Compound, Space group, System, Method, Remark, Computed band gap [eV], experimental value
monoclinic Ba2MgO3, "C2/c, no. 15", "(001) facet, 12.5 Å film", r²SCAN+D3(BJ), -, 3.2, -
orthorhombic Pt4In, "Imma, no. 74", "(001) facet, 13.9 Å film", HSE06, -, 0.0, -
orthorhombic Ti5Cu, "Cmmm, no. 65", -, HSE12, -, 0.0, -
rhombohedral Rh4Cu, "R-3m, no. 166", "(10-11) facet, 9.2 Å film", PBEsol, -, 0.0, -
trigonal Al4AsSb3, "P3m1, no. 156", "(11-20) facet, 10.6 Å film", PBEsol+D3(BJ), -, 1.1, -
trigonal Ac2SeTeH2, "P-3m1, no. 164", -, HSE06, -, 2.9, -
tetragonal RuCoCu2, "P4/mmm, no. 123", -, PBEsol, -, 0.0, -
hexagonal CsNiI3, "P63/mmc, no. 194", -, r2SCAN, not the ground state, 1.2, "optical gap = 1.47 eV (powder, diffuse reflectance)"
orthorhombic MgSn2O3, "Pmm2, no. 25", "ultrathin sheet, 1 layer", HISS+SOC, -, 3.7, -
tetragonal trilithium phosphate (Li3PO4), "I-42m, no. 121", -, DSH, -, 10.4, "Li3PO4 (γ, Pnma): band gap = 8.0 eV (single crystal)"
β-UCdO4, -, -, HSE06, -, 3.9, -
CaZn3Ga, I4mm, "(100) surface, 6.3 Å film", WC, -, 0.0, -
SrAuN, P4/nmm, -, HSE06, -, 0.0, -
purple plague (AuAl2), "Fm-3m, no. 225", -, HSE06, -, 0.0, "band gap = 0 eV (a metal, no gap)"
SrSO3, P21/m, -, HSE06@PBE, -, 6.0, -
Ti2RuNi2Al5, P4/mmm, "(101) surface, 11.4 Å film", HSE06, -, 0.0, -
monoclinic Ba4Hg2AsP3, "Cm, no. 8", -, HSE06, -, 0.8, -
orthorhombic ZrNiSi2, "Cmcm, no. 63", -, SG4, -, 0.0, -
Ga5P2AsSb2, Imm2, "(100) surface, 8.1 Å film", SG4, -, 0.5, -
tetragonal Y2PtAl, "P4/mmm, no. 123", "(110) facet, 12.5 Å film", r²SCAN+D3(BJ)+SOC, -, 0.0, -
Ga4P2NSb, Cm, -, r2SCAN, -, 0.0, -
monoclinic NiCu2Sn2Sb2, "Cm, no. 8", -, BLYP, -, 0.0, -
tetragonal Zn5S4Te, "I-4, no. 82", "(100) facet, 8.7 Å film", HISS, -, 3.1, -
hexagonal HfV6Sn6, "P6/mmm, no. 191", -, PBEsol, -, 0.0, -